First-principles data

Co3InN (space group Pm-3m), spins ferromagnetic by DFT (LDA) => near-Fermi-level density of states (DOS, window half-width ≈ 0.4 eV) 0.918 states/eV per atom, degree of spin polarisation around EF -29.64 %, maximum atom-resolved spin moment 0.758 μB
α-GeTe (space group R3m), [0001] axis strained uniaxially by +2.4% by SCAN (remark: without LO-TO splitting) => highest optical phonon frequency at Γ 137 cm⁻¹ [experimental value: unstrained GeTe (rhombohedral ferroelectric, R3m): highest zone-centre phonon = 127 cm⁻¹ (Raman scattering)]
NbCrN2 (space group P4/mmm), [100] axis strained uniaxially by +3% by DFT-PBEsol => net spin moment 0.6 μB per atom
TaNbSe5 (space group Cmcm) by HSE03 => calculated E_gap 0.0 eV
cubic perovskite SnHfO3, at a pressure of 12 GPa by GLLB-SC => calculated lowest direct bandgap 3.368 eV
Ga2AlPAs2 (space group Imm2) by MACE-MPA-0 (machine-learned potential) => cell volume per atom 23 A^3/atom
α-cristobalite SiO2 (space group P41212), [110] axis strained uniaxially by -1% by DFT-PBE (remark: doubtful: the reference from which the result counts may be unsound) => cell volume per atom 14 A^3/atom [experimental value: unstrained SiO2 (P41212): volume = 14.36 Å³/atom (301 K, diffraction)]
BaMgBiCl (space group P4/nmm), at a pressure of 1 GPa by RPBE => calculated E_gap 0.0 eV